First-principles data

[BLYP] monoclinic TiGeO4 (space group C2/c), Nb on the Ti site, substituted fraction x = 1/4: net spin moment of the cell = 1 μB, largest spin moment on one atom = 0.257 μB
[r2SCAN+rVV10] orthorhombic Mo3Al (0 1 0) surface (space group Immm), film 6.6 angstroms in thickness: work function = 4.93 eV
[DFT (PBEsol)] MgGe2O5 (space group P-1): volume = 10.2 Å³/atom
[r2SCAN+SOC] tetragonal Ti2AgCu (1 1 0) surface (space group P4mm), film 8.9 angstroms in thickness (remark: doubtful: it includes the strain energy of another functional's geometry): surface energy = 1.88 J/m2
[DFT (PBEsol)] tetragonal YNi2Si2 (space group I4/mmm), neutral missing Si atom, 25-atom simulation cell: density of states within about 0.4 eV of the Fermi level = 0.640 states/eV per atom
[DFT (PBEsol)] hexagonal Ge3Si3N8 (space group P-6), In on the Ge site, substituted fraction x = 1/6 (remark: doubtful: the moment doesn't fit the electron count, so bands are partly filled on this k-mesh): calculated widest gap near the Fermi level = 2.761 eV, calculated gap between filled and empty levels = 0.000 eV
[rev-vdW-DF2] Mn2P2As3BrCl2 (space group Cm): volume = 21.6 Å³/atom
[HSE06 hybrid DFT] InAlAsSb (space group P3m1), (11-20) surface, 6.5 Å film: ionization potential = 5.46 eV
[AM05] orthorhombic RbAgB2F8 (space group Amm2): volume = 16.1 Å³/atom
[optB86b-vdW] LaB6 (space group Pm-3m): density of states within about 0.4 eV of the Fermi level = 0.139 states/eV per atom
[DFT (PBE)] La2O2Se (space group P-3m1), (11-20) surface, 8.1 Å film: electron affinity = 1.85 eV
[DFT (PBEsol)] monoclinic SnPtSe4 (space group P2/m) (remark: doubtful): density of states within about 0.2 eV of the Fermi level = 0.102 states/eV per atom
[DFT-LDA] tetragonal BaPtSi3 (1 0 0) surface (space group I4mm), film 8.8 angstroms in thickness (remark: doubtful): density of states within about 0.2 eV of the Fermi level = 0.388 states/eV per atom
[rSCAN] Al, slab model of the (001) surface, roughly 10 Å in thickness, outermost Al sites occupied by Ag (remark: doubtful): density of states within about 0.2 eV of the Fermi level = 0.432 states/eV per atom
[r2SCAN meta-GGA] orthorhombic Ta3VW2N6 (space group Pmm2), O on the N site (next to 4 Ta and 2 W), 16.7% O substitution: lattice constant a = 2.893 Å, lattice constant b = 8.631 Å, lattice constant c = 4.988 Å, mean distance from the doped site to its 6 nearest neighbours = 2.265 Å, change in volume per atom = 0.907 %
[PW91] monoclinic Sc3Ga2N5 (1 0 0) surface (space group C2/m), film 9.0 angstroms in thickness: electron affinity = 3.17 eV
[DFT (PBEsol)] MgCdZn2Te4 (space group Cm): lattice constant a = 14.66 Å, lattice constant b = 4.411 Å, lattice constant c = 7.719 Å, density = 5.250 g/cm³, mean distance to the nearest neighbour = 2.673 Å, β of the conventional cell = 99.72 °
[PW91] orthorhombic CdTiH3F3 (space group Pmmm), O on the F site (1-fold site), 16.7% O substitution (remark: doubtful): density of states within about 0.4 eV of the Fermi level = 0.072 states/eV per atom
[DFT (PBE)] orthorhombic In2GaP2As (0 1 0) surface (space group Imm2), film 18.3 angstroms in thickness: ionization potential = 4.96 eV
[DFT (PBEsol)] Ag: density of states within about 0.4 eV of the Fermi level = 0.277 states/eV per atom
[DFT (PBE)] MgCd2Zn3O6 (space group R3), Y substituting for Cd (site 2 of 2), 1 in 4: lattice constant a = 5.980 Å, lattice constant c = 16.19 Å, mean distance from the doped site to its 4 nearest neighbours = 2.177 Å, change in volume per atom = 1.016 %
[DFT (PBEsol)] orthorhombic PdSi: volume = 14.6 Å³/atom [experiment: volume = 14.65 Å³/atom (diffraction)]
[DFT (PBE)] monoclinic Zr2Co6Cu6P7 (space group Pm): formation energy = -0.49 eV/atom
[DFT (PBE)] trigonal Zn6S5Se (space group P3m1), Al on the Zn site (site 2 of 6), substituted fraction x = 1/18: lattice constant a = 3.898 Å, lattice constant c = 19.11 Å, mean distance from the doped site to its 4 nearest neighbours = 2.315 Å, change in volume per atom = 1.512 %
[DFT (PBEsol)] orthorhombic Ta2O5 (1 1 0) surface (space group Cmmm), film 14.9 angstroms in thickness (remark: doubtful: it includes the strain energy of another functional's geometry): surface energy = 0.76 J/m2
[DFT (PBEsol)] trigonal WSiC2 (space group P3m1), neutral missing C atom (next to 4 Si), biaxially strained by -0.5% in the (0001) plane (ordered-cell indices), supercell of 32 atoms: mean outward shift of the defect site's first shell of neighbours = 0.209 Å, largest shift of a host atom = 0.618 Å
[HSE06+D3(BJ)] GaAl3N4 (space group P3m1), under +3% of biaxial strain in the (0001) plane: calculated widest gap near the Fermi level = 4.285 eV, calculated gap between filled and empty levels = 4.285 eV [experiment: GaAl3N4 (alloy, P63mc): band gap = 5.2 eV (film, doped, 295 K, photoluminescence)]
[DFT (PBE)] monoclinic Hf4AuAgAl6 (space group C2/m): density of states within about 0.4 eV of the Fermi level = 0.634 states/eV per atom
[DFT (PBEsol)] Sc4AlInN6 (space group C2/m): formation energy = -1.50 eV/atom
[LAK] In5GaSe6, ultrathin sheet (remark: doubtful): ionization potential = 6.20 eV
[PBE0] TiO2-II (1 0 0) surface (space group Pbcn), film 9.1 angstroms in thickness: calculated band gap = 4.80 eV [experiment: TiO2 (Pbcn): optical gap = 3.18 eV (nanostructure, roughly, taken as an indirect gap, at an unstated temperature, by EELS and diffuse reflectance, on a nanocrystalline powder)]
[DFT (PBEsol)] monoclinic Mg5ZnO6 (space group C2/m): volume = 9.4 Å³/atom